* ordered Cd0.8Zn0.2Se (I-4m2, no. 119), +1.6% uniaxial strain along [001]: HSEsol calculated bandgap energy 1.4 eV
* SiP, sheet: HSE06@PBE calculated bandgap energy 2.6 eV
* BaPbTi2O6 (R3m): PBE calculated bandgap energy 2.7 eV
* ScIn2GaO6 (R3): GW (G0W0 from PBEsol) calculated bandgap energy 3.8 eV
* wurtzite silicon carbide, -0.75% biaxial strain in the (0001) plane: PBEsol calculated bandgap energy 2.0 eV [lab value: unstrained SiC (P63mc): band gap 3.33 eV (optical)]
* Ga3Al3P5As (P3m1, no. 156), on the lattice of In3Al3P5As: PBEsol calculated bandgap energy 0.8 eV
* InGaAs2 (Cm), +1.2% uniaxial strain along [100]: vdW-DF-cx calculated bandgap energy 0.0 eV [lab value: unstrained Ga0.5In0.5As (alloy, F-43m): band gap 0.81 eV]
* BaSrBi (Imm2), -3.6% biaxial strain in the (100) plane: PBE+D3(BJ) calculated bandgap energy 0.0 eV
* Mg2TiGeO6 (R3, no. 146): GW (G0W0 from PBEsol) calculated bandgap energy 5.6 eV
* SnCuO2, sheet: PBE calculated bandgap energy 0.0 eV
* YCo5 (P6/mmm, no. 191), -0.5% biaxial strain in the (0001) plane: PBEsol calculated bandgap energy 0.0 eV
* ZnB2I8 (P-3m1, no. 164): PBEsol+D3(BJ) calculated bandgap energy 0.5 eV
* orthorhombic lanthanum dititanate (Cmc21, no. 36), +3.6% shear strain between [010] and [100]: PBEsol calculated bandgap energy 2.8 eV [lab value: unstrained La2Ti2O7 (monoclinic perovskite, P21): band gap 3.8 eV]
* AlN (Fm-3m), +2% biaxial strain in the (111) plane: GW (G0W0 from PBE) calculated bandgap energy 5.4 eV [lab value: unstrained AlN (phase not stated): band gap 6.2 eV (298 K, second group's measurement, ±0.1 eV, optical absorption)]
* SnSi7 (R3m), +2% biaxial strain in the (0001) plane, other dimensions held: GFN1-xTB (tight binding) calculated bandgap energy 0.3 eV
* calcium bromide chloride (P2/m, no. 10), -2.4% biaxial strain in the (001) plane: PBE+D3(BJ) calculated bandgap energy 4.5 eV